Simulation summary

With DFT-LDA, we obtain for Te (space group Pm-3m) (-2% uniaxial strain along [110]) a density of states within about 0.2 eV of the Fermi level of 0.591 states/eV per atom and a mean Fermi velocity of 15.16 10⁵ m/s. With DFT (PBEsol), we obtain for La6AlSn (space group P4/mmm) a density of states within about 0.2 eV of the Fermi level of 1.366 states/eV per atom. With HSE06@PBE, we obtain for KBiO2 (space group R-3m) a computed smallest direct gap of 2.838 eV. With DFT-LDA, we obtain for a two-dimensional (2D) nanosheet of Bi2Te2Se a mean electron mass of 0.09 m_e. With DFT (PBE), we obtain for InGaMgO4 (space group R3m) (+2.4% [1-100]/[0001] shear strain) an energy relative to the unstrained cell of 1.215 meV/atom and a shear stress of 1.581 GPa. Calculations on NaZnP (space group P4/nmm) with DFT (PBEsol) yield a shear modulus (Hill average) of 28.53 GPa, a Young's modulus (Hill average) of 71.53 GPa, an elastic constant C11 of 114.4 GPa, an elastic constant C12 of 18.21 GPa and an elastic constant C13 of 24.16 GPa. Calculations on ZnSnO2 (space group P4mm) (at 3 GPa) with PBE+D2 yield a computed band gap of 1.06 eV. With rVV10, we obtain for Mn2Co4SnSb (space group R-3m) an energy of formation of -0.05 eV/atom. With DFT (PBE), we obtain for FePt2Ni9 (space group P4/mmm) ((110)-plane biaxial strain: +3%) a net moment of 0.78 μB/atom. With DFT (PBEsol), we obtain for Sr2HfMnO6 (space group P4/mmm) (at the lattice parameters of Sr2HfTiO6) a largest spin moment on one atom of 2.726 μB. Calculations on CaCdZnS3 (space group P3m1) with DFT (PBE) yield a volume of 25.7 Å³/atom. With PET-OMat-S (machine-learned potential), we obtain for C11b NbSi2 ((001)-plane biaxial strain: +1%) (remark: without LO-TO splitting) a top optical phonon of 325 cm-1. In experiments on CdSe (Fm-3m), the bulk modulus is 74 GPa (6-coordinate, high-pressure phase). Calculations on CdSe (space group Fm-3m) with PBE+D3 yield a bulk modulus of 70 GPa. As measured, WSi2 (I4/mmm) has a highest zone-centre phonon of 450 cm⁻¹ (film, Raman scattering). With MACE-MPA-0 (machine-learned potential), we obtain for C11b WSi2 ((100)-plane biaxial strain: -0.5%) (remark: without LO-TO splitting) a top optical phonon of 414 cm-1. With revPBE, we obtain for GeSi11 (space group P-4m2) (+3.6% biaxial strain in (001), no Poisson relaxation) a hole mass (harmonic mean over directions) of 0.177 m_e, an energy relative to the unstrained cell of 31.05 meV/atom and a mean in-plane stress, positive in tension of 6.091 GPa. Calculations on Hf3NbO8 (space group Amm2) ((001)-plane biaxial strain: +2.25%) with DFT (PBE) yield a lattice constant a of 3.677 Å, a lattice constant b of 7.352 Å, a lattice constant c of 10.35 Å, a density of 8.976 g/cm³, a mean distance to the nearest neighbour of 2.076 Å and a shortest distance from O to its first shell of neighbours of 2.054 Å. Calculations on W2MoSi6 (space group C2/m) (under uniaxial strain of +0.75% in the [100] direction) with DFT (PBEsol) yield a longest distance from Si to its first shell of neighbours of 2.636 Å and a mean transverse strain of -0.127 %. Calculations on CdMgAuSn (space group F-43m) with PW91 yield a density of states within about 0.2 eV of the Fermi level of 0.474 states/eV per atom and a mean Fermi velocity of 10.57 10⁵ m/s. Calculations on Ba3In2O3Se3 (space group Imm2) with DFT (PBEsol) yield a computed band gap of 0.48 eV. When unstrained RbZn4As3 (P4/mmm) is measured, a = 4.171, c = 10.355 Å (200 K, diffraction). With DFT (PBE), we obtain for RbZn4As3 (space group P4/mmm) ((001)-plane biaxial strain: -0.75%) a lattice constant a of 4.184 Å, a lattice constant c of 10.54 Å, a density of 5.143 g/cm³, a mean distance to the nearest neighbour of 2.683 Å, a shortest distance from Zn to its first shell of neighbours of 2.517 Å and a longest distance from Zn to its first shell of neighbours of 2.666 Å. Calculations on ZnGeN2 (space group P-6m2) (on the lattice of ZnSiN2) with DFT-LDA (remark: doubtful) yield a density of states within about 0.2 eV of the Fermi level of 0.273 states/eV per atom. Calculations on ordered Si0.5Ge0.5 (space group P3m1) (under uniaxial strain of +2% in the [0001] direction) with DFT (PBEsol) yield a mean transverse strain of -0.323 %. Calculations on ordered PbHf0.5Zr0.5O3 (space group R3m) with DFT (PBEsol) yield a volume of 14.3 Å³/atom. Calculations on ordered Cd0.75Hg0.25S0.75Se0.25 (space group Pm) with SevenNet-l3i5 (machine-learned potential) yield a volume of 27.4 Å³/atom.